Simulation summary

SCAN+rVV10 predicts that Nb₂CrFe₂Ru [#12] (remark: doubtful) has a D(E) averaged from about 0.4 eV below to about 0.4 eV above EF of 1.029 states/eV per atom, a DOS spin polarization near EF of -15.61 % and a largest local spin magnetic moment μ_spin of 1.890 μB.
HSE06 gives Ru at the vanadium position (site 1 of 3) in V₅S₈ [#12] (substitution level 1/10) a D(E) averaged from about 0.4 eV below to about 0.4 eV above EF of 0.111 states/eV per atom, a DOS spin polarization near EF of -6.31 %, a net magnetic moment of the simulation cell (spin only) of 9.004 μB and a largest local spin magnetic moment μ_spin of 1.742 μB.
r2SCAN+SOC gives InB4N4P [R3m] a D(E) averaged from about 0.4 eV below to about 0.4 eV above EF of 0.124 states/eV per atom.
vdW-DF3-opt2 gives Bi at the Si position in Ta₄SiSe₈ [#216] (substitution level 1/4) a D(E) averaged from about 0.4 eV below to about 0.4 eV above EF of 0.552 states/eV per atom.
rVV10 predicts that Sb substituting for Mo (site 3 of 3) in TiMo3S5Se3 [Cm] (1 in 6) has a D(E) averaged from about 0.4 eV below to about 0.4 eV above EF of 0.340 states/eV per atom.
BEEF-vdW predicts that La₂AgIn₃ [#156] has a D(E) averaged from about 0.4 eV below to about 0.4 eV above EF of 0.480 states/eV per atom.
PBEsol predicts that Hf5ZrMnZn5 [Imm2] has a D(E) averaged from about 0.4 eV below to about 0.4 eV above EF of 0.503 states/eV per atom and a mixing enthalpy with respect to Immm Zr₆MnZn₅ and Immm Hf₆MnZn₅ of 2.120 meV per atom.
PBEsol predicts that VMoO5 [P4/n] (remark: doubtful) has a D(E) averaged from about 0.4 eV below to about 0.4 eV above EF of 0.249 states/eV per atom, a DOS spin polarization near EF of 23.06 % and a largest local spin magnetic moment μ_spin of 0.541 μB. As measured, VMoO5 (P4/n) has an ordered moment of 0.41 μB (for V, 2 K, neutron powder diffraction).
HSE06 predicts that Sb at the Te position (next to 4 Ag and 2 Bi) in Ag₃BiTe₄ [#12] (substitution level 1/12) has a D(E) averaged from about 0.4 eV below to about 0.4 eV above EF of 0.371 states/eV per atom.
r2SCAN+D3(BJ)-ATM gives MoVS3Se [Pm] a D(E) averaged from about 0.4 eV below to about 0.4 eV above EF of 0.506 states/eV per atom.
HSE06 predicts that a neutral C vacancy defect (next to 6 Ta) in HfTa₂VC₃ [#160] (28 atoms per supercell) has a D(E) averaged from about 0.4 eV below to about 0.4 eV above EF of 0.324 states/eV per atom.
HSE06 gives Cu at the Ni position in YRh₂NiB [#10] (substitution level 1/6) a D(E) averaged from about 0.4 eV below to about 0.4 eV above EF of 0.214 states/eV per atom.
optB88-vdW gives BaAlAsPO₈ [#156] a D(E) averaged from about 0.4 eV below to about 0.4 eV above EF of 0.538 states/eV per atom.
HSE06 predicts that W substituting for Ta in Ta2RuCo5 [Cmmm] (1 in 8) has a D(E) averaged from about 0.4 eV below to about 0.4 eV above EF of 0.303 states/eV per atom.
r2SCAN predicts that Bi at the As position (9-fold site) in HfCo₆As₄ [#187] (substitution level 1/12) has a D(E) averaged from about 0.4 eV below to about 0.4 eV above EF of 0.518 states/eV per atom, a DOS spin polarization near EF of -9.51 %, a net magnetic moment of the simulation cell (spin only) of 15.76 μB and a largest local spin magnetic moment μ_spin of 1.111 μB.
OFR2 gives MgPdGa [#187] (remark: doubtful) a D(E) averaged from about 0.4 eV below to about 0.4 eV above EF of 0.324 states/eV per atom.
LDA predicts that a neutral Ni vacancy in Ti3Mo2Ni [P4/mmm] (24-atom cell) has a D(E) averaged from about 0.4 eV below to about 0.4 eV above EF of 1.214 states/eV per atom.
HSE06 predicts that Nb at the Ta position (site 2 of 3) in Ta₆Mo [#139] (substitution level 1/30) has a D(E) averaged from about 0.4 eV below to about 0.4 eV above EF of 0.940 states/eV per atom.
r2SCAN gives a neutral Sc antisite on the Sb site in ordered Sc₅Sb₁.₅As₁.₅ [#189] (32 atoms per supercell) a D(E) averaged from about 0.4 eV below to about 0.4 eV above EF of 0.855 states/eV per atom.
HSE06 gives Cd at the In position in In₃Te₄ [#215] (substitution level 1/12) a D(E) averaged from about 0.4 eV below to about 0.4 eV above EF of 0.375 states/eV per atom.
r2SCAN+SOC predicts that a neutral Sc vacancy defect (site 3 of 3) in ordered ScSe₀.₈S₀.₂ [#71] (30 atoms per supercell) has a D(E) averaged from about 0.4 eV below to about 0.4 eV above EF of 0.556 states/eV per atom.
PBEsol predicts that perovskite YTiO₃ [#62] has a D(E) averaged from about 0.4 eV below to about 0.4 eV above EF of 0.391 states/eV per atom, a DOS spin polarization near EF of 64.11 % and a largest local spin magnetic moment μ_spin of 0.660 μB. In experiments on it, the ordered moment is 0.753 μB (for Ti, 2 K, neutron powder diffraction).
PBEsol gives a neutral Ru antisite on the Ag site (next to 8 Ag and 4 Ru) in VRuAg₂ [#129] (32 atoms per supercell) a D(E) averaged from about 0.4 eV below to about 0.4 eV above EF of 0.581 states/eV per atom.
PBEsol gives MoB [#11] a D(E) averaged from about 0.4 eV below to about 0.4 eV above EF of 0.436 states/eV per atom.